Simulation summary

A (100)-oriented surface of MgPdSe in F-43m was studied in r²SCAN, where its E_vac − E_F equals 3.99 eV. tantalum monosulfide (TaS) in P-6m2 was studied in r²SCAN, where its mass per unit volume equals 11.53 g/cm^3, its formation energy with respect to competing phases equals 247 meV atom⁻¹, its crystal binding energy relative to isolated atoms equals 6.26 eV/atom and its density of states at the Fermi level equals 0.58 per eV per atom. In the lab, TaS (phase not stated) shows a density of 9.2 g/cm³. A (001)-oriented surface of Ti2CoPd5 in Pmmm was studied in r²SCAN, where its E_surf equals 1.98 J/m^2. The (0001) surface of PtTe in R-3m was studied in r2SCAN+rVV10, where its E_vac − E_F equals 4.77 eV. Within an optimally tuned hybrid with spin-orbit coupling, chalcopyrite cadmium silicon diarsenide in I-42d is found to have a calculated band gap E_g of 1.72 eV. Experiment gives it a band gap of 1.6 eV. Within r2SCAN+rVV10, RbYTe4 in P4/nbm is found to have a mass per unit volume of 5.38 g/cm^3, a formation energy with respect to competing phases of -4 meV atom⁻¹ and a crystal binding energy relative to isolated atoms of 3.62 eV/atom. MgWN2 in P-6m2 (ISPIN = 1) was studied in r²SCAN, where its mean atomic volume equals 9.8 Å³/atom. orthorhombic iron tetraboride was studied in r²SCAN (remark: the magnetic order is undecided), where its magnetic moment equals 0.04 μ_B/atom. Within r2SCAN+D4, tantalum(IV) telluride (TaTe2) in P21/m is found to have a mass per unit volume of 8.83 g/cm^3 and a density of states at the Fermi level of 0.519 per eV per atom. In experiments on TaTe2 (phase not stated), the density is 9.4 g/cm³ (monoclinic). Mg2Ni2Zn in I4/mmm was studied in r²SCAN, where its mass per unit volume equals 5.35 g/cm^3, its formation energy with respect to competing phases equals 75 meV atom⁻¹, its crystal binding energy relative to isolated atoms equals 2.98 eV/atom and its density of states at the Fermi level equals 0.49 per eV per atom. Within r²SCAN, a (112)-oriented surface of TiTaAl6 in P4/mmm (slab: large) is found to have an E_ad of H using r²SCAN of -0.65 eV. Hf3Al3N in Fd-3m was studied in r²SCAN, where its mean atomic volume equals 15.9 Å³/atom. Within r2SCAN+rVV10, Li2Mg22N7F25 in Pmm2 is found to have an enthalpy of formation of -2.89 eV/atom. Within r²SCAN, TiCo2Cu in Fm-3m is found to have a magnetic moment of 0.00 μ_B/atom. PbThO4 in P21/c was studied in r2SCAN+rVV10, where its mean atomic volume equals 14.3 Å³/atom. A (0001)-oriented surface of Ni2Rh2As5 in P-6m2 (ISPIN = 1) was studied in r²SCAN, where its E_surf equals 0.78 J/m^2. A (110)-oriented surface of B2 MgAg in Pm-3m was studied in r²SCAN, where its E_surf equals 0.95 J/m^2. Within r2SCAN+rVV10, a (100)-oriented surface of BaLa2Te4 in I-42d is found to have an E_surf of 0.66 J/m^2. Within HSE06, B1 holmium monosulfide (remark: 4f moments left out) is found to have a magnetic moment of 0.00 μ_B/atom. Within r2SCAN+rVV10, Cs8Ga27As19 in R3 is found to have a mean atomic volume of 23.9 Å³/atom. Within the study of a defect (r2SCAN, against HSE06's band edges, with one trapped carrier's self-interaction removed), a phosphorus atom occupying a sulfur lattice site (P_S) in Cu2CdSiSe2S2 in C2 is found to have a formation energy of the defect with the Fermi level at mid-gap, under growth conditions that favour it of 0.71 eV. Y2Hf3Ge4 in Pnma was studied in r²SCAN, where its mass per unit volume equals 9.03 g/cm^3, its formation energy with respect to competing phases equals 8 meV atom⁻¹, its crystal binding energy relative to isolated atoms equals 5.65 eV/atom and its density of states at the Fermi level equals 0.56 per eV per atom. Hf18CuB35 in P-6m2 (no spin) was studied in r²SCAN, where its mass per unit volume equals 11.19 g/cm^3, its crystal binding energy relative to isolated atoms equals 7.23 eV/atom and its density of states at the Fermi level equals 0.074 per eV per atom. EuTa7O19 in P-6c2 was studied in r²SCAN, where its mean atomic volume equals 12.4 Å³/atom. BaGd7Sc8HO15 in Cm was studied in r²SCAN, where its formation energy with respect to competing phases equals 157 meV atom⁻¹. MoPt3 in C2/m was studied in r²SCAN, where its shear elastic modulus equals 124 GPa and its modulus of elasticity in tension equals 325 GPa. Within r2SCAN+rVV10, CsLi2TlSiO4 in Ima2 is found to have a bulk modulus B of 56 GPa. A (01-15)-oriented surface of Lu2CuAl3 in R-3m was studied in r²SCAN, where its E_vac − E_F equals 3.73 eV. Ga7As3O18 in P-1 was studied in r²SCAN, where its magnetic moment equals 0.00 μ_B/atom. ruthenia (RuO2) in P42/mnm was studied in r²SCAN, where its elongation of the Wulff shape equals 1.19, its Wulff shape flatness equals 1, its largest {hkl} Wulff area fraction equals 55 %, its average surface energy γ_avg of the Wulff particle equals 1.41 J/m^2, its E_f of a 5 nm nanoparticle equals -1.069 eV/atom and its degree of sphericity of the equilibrium crystal habit equals 0.89. A (001)-oriented surface of tetragonal moly disilicide (sites: 1) was studied in RPA, on RPBE's structures, where its C adsorption energy (RPA) equals 1.51 eV, its O adsorption energy (RPA) equals -0.25 eV and its carbon adsorption energy minus oxygen adsorption energy within the random-phase approximation (RPA) equals 1.77 eV. LiAuO2 in P42/mmc was studied in the study of doping limits (r2SCAN, against HSE06's band edges), where its p-type Fermi-level pinning energy above the valence-band maximum equals 0.36 eV, its n-type Fermi-level limit below E_C equals -0.15 eV and its minimum of the electron and hole doping limits equals -0.15 eV.